Task: estimate the r²SCAN0 result for Y3AlSi5ON10 (P2).
Answer: calculated energy gap 5.29 eV

Task: estimate the HSE06 result for TiGeF6 (P213).
Answer: calculated energy gap 4.87 eV

Q: What does r²SCAN give for OsPTe (P2₁/c) (elements: metals)?
A: The lowest energy change on exchanging the positions of two dissimilar atoms is 7.04 eV.

Q: What does r²SCAN+rVV10 give for Cu8WMo3Te16 (P-4m2)?
A: The magnetic moment per atom is 0.00 μ_B/atom.

Q: What does r²SCAN+rVV10 give for the (120) surface plane of ordered In₀.₅Ga₀.₅As (Pmc2₁)?
A: The surface energy per unit area is 0.67 J m-2.

Q: What does r²SCAN give for a neutral missing O atom in Sr₂CuPaO₆ (P2₁/c) (O-rich)?
A: The formation energy is 2.90 eV.

Task: estimate the r²SCAN+rVV10 result for MnV₄O₈(AsO₄)₃ (P4̄).
Answer: E_f -1.91 eV/atom

Q: What does r²SCAN give for Sr₂NiO₄ (Pnma)?
A: The E_f is -2.07 eV/atom.

Task: estimate the r²SCAN+rVV10 result for the (001) surface plane of AlOF (Pnma).
Answer: semilocal IP 8.79 eV and E_vac − E_CBM (semilocal DFT) 2.65 eV

Q: What does r²SCAN give for MnB2 (Pnma)?
A: The highest magnetic moment on any atom is 1.06 Bohr magnetons, the magnetization is 0.51 T, the unsigned degree of spin polarisation at EF is 12 % and the ferromagnetic stabilization energy relative to the lowest competing magnetic order is 40 meV per magnetic atom.
Experimentally, MnB2 (AlB2 type, P6/mmm) has a saturation moment per atom of 0.0633 μB. Experimentally, MnB2 (P6/mmm) has an ordered moment of 2.6 μB (powder, for Mn, neutron diffraction).

Task: estimate the r²SCAN result for Ni₁₂Ga₄B (Im3̄m).
Answer: V/N 10.9 Å³ per atom

Task: estimate the r²SCAN+rVV10 result for the (001) surface of ThRu2Si2 (I4/mmm) (another cut).
Answer: vacuum work function 2.44 eV